Ti2MoGa2 in P4/mbm, (100) surface, 13.5 Å film
functional: HSE06 hybrid DFT
DOS within ~0.2 eV of EF: 0.635 states/eV per atom

Ni3Se4O10Cl2 in C2/m, No. 12
functional: DFT-LDA
remark: not the ground state
highest spin moment of any atom: 1.513 Bohr magnetons

Sc2As in P4/nmm, No. 129, (0 0 1) face, 14.8 Å film
functional: r2SCAN meta-GGA
DOS within ~0.2 eV of EF: 0.902 states/eV per atom

Mg4Ga2N in I41/amd, neutral N interstitial, 28-atom cell, from the pure elements
functional: rev-vdW-DF2
remark: doubtful: it includes the strain energy of another functional's geometry
E_form: -0.56 eV

In4PAs3 in R-3m, (11-20) surface, 9.9 Å film
functional: r2SCAN+D3(BJ)
surface energy: 0.82 J m-2

bismuth selenoiodide in Pnma, No. 62, point defect Br(I), 1 in 8
functional: r2SCAN meta-GGA
lattice constant a: 8.926 angstrom
unit cell dimension b: 4.244 angstrom
cell parameter along the c axis: 10.99 angstrom
average nearest-neighbor distance at the 2-coordinate dopant site: 3.037 angstrom
per-atom volume change ΔV/V0: -0.981 %

Y8Si3Te3Se in R-3m, No. 166, neutral point defect Se(Si), 30-atom cell
functional: HSE06 hybrid DFT
DOS within ~0.4 eV of EF: 0.341 states/eV per atom

spinel Mg2VO4
functional: optB88-vdW
DOS within ~0.4 eV of EF: 0.370 states/eV per atom
DOS spin polarization near EF: 99.88 %
highest spin moment of any atom: 0.944 Bohr magnetons

CsSnFBr2 in P-1, No. 2, neutral point defect V(Cs), 30-atom cell
functional: HSE06 hybrid DFT
calculated widest gap in the density of states around EF: 2.116 eV
calculated E_gap (HOMO-LUMO): 1.125 eV
net μ_spin per cell: 1 Bohr magnetons
highest spin moment of any atom: 0.134 Bohr magnetons

CrB-type niobium monoboride
functional: r2SCAN meta-GGA
lattice constant a: 3.297 angstrom
unit cell dimension b: 8.745 angstrom
cell parameter along the c axis: 3.165 angstrom
D_calc: 7.548 g/cm³
mean nearest-neighbour (NN) spacing: 2.145 angstrom
average distance between Nb and its 7 nearest neighbours: 2.440 angstrom
experiment: a = 3.296, b = 8.722, c = 3.165 Å (polycrystal, 295 K, powder X-ray diffraction, on the paper's own axes), density 7.57 g/cm³ (δ, orthorhombic, theoretical density from lattice)

Cd4ZnSTe4 in Imm2, No. 44, (1 0 0) face, 6.7 Å film
functional: DFT (PBEsol)
remark: doubtful: the cells may differ in a second way, such as a distortion that only some of them made, so their differences needn't come from the stated change
calculated lowest direct band-gap energy E_dir: 1.240 eV

Ta3Nb2VC6 in C2/m, No. 12
functional: r2SCAN meta-GGA
lattice constant a: 5.421 angstrom
unit cell dimension b: 9.397 angstrom
cell parameter along the c axis: 5.423 angstrom

CrZrTaC3 in Imm2, No. 44
functional: HSE06 hybrid DFT
DOS within ~0.4 eV of EF: 0.147 states/eV per atom
DOS spin polarization near EF: 22.91 %
highest spin moment of any atom: 2.491 Bohr magnetons

Ag12Zn3Al in P4/mmm, No. 123, neutral point defect V(Ag) (site 5 of 5), 32-atom cell
functional: r2SCAN meta-GGA
mean outward relaxation of the nearest neighbours around the defect: -0.053 angstrom
maximum host-atom displacement Δr_max: 0.160 angstrom

In5AlAs6 in P31m, No. 157, neutral point defect V(As) (site 3 of 3), 36-atom cell
functional: HSE06 hybrid DFT
remark: doubtful
net μ_spin per cell: 0.250 Bohr magnetons
highest spin moment of any atom: 0.020 Bohr magnetons

CaIrB in C2/m, No. 12, (1 0 0) face, 7.0 Å film
functional: HSE06 hybrid DFT
work function Φ: 3.84 eV

VNi2Al in P4/mmm, No. 123
functional: HSE06 hybrid DFT
calculated E_gap: 0.00 eV
experiment: VNi2Al (Heusler, Fm-3m): band gap 0 eV (a metal, no gap)

Zr5Ru4Ni in P4/mmm, No. 123, (1 1 0) face, 4.5 Å film
functional: HSE12s
remark: doubtful
DOS within ~0.2 eV of EF: 0.535 states/eV per atom

Ti2N2S in Cmc2_1, No. 36
functional: DFT (PBEsol)
Debye characteristic temperature from elastic data: 335.7 K

V2CdBr6 in C2/m, No. 12
functional: r2SCAN+D3(BJ)
remark: not the ground state
highest spin moment of any atom: 2.707 Bohr magnetons

Mg4PbSe5 in Imm2, No. 44
functional: HSE06 hybrid DFT
lattice constant a: 4.262 angstrom
unit cell dimension b: 22.17 angstrom
cell parameter along the c axis: 6.058 angstrom

In4Al4As3Sb5 in Cm, No. 8, neutral point defect As(Al) (next to 1 As and 3 Sb), 32-atom cell
functional: r2SCAN+SOC
calculated widest gap in the density of states around EF: 0.233 eV
calculated E_gap (HOMO-LUMO): 0.233 eV

TiTaNbMo6 in Fmm2, (100) surface, 9.1 Å film
functional: DFT (PBEsol)
surface energy: 2.84 J m-2

Hf2NbCN2 in I4mm, (110) surface, 11.2 Å film
functional: HSE06 hybrid DFT
calculated E_gap: 0.00 eV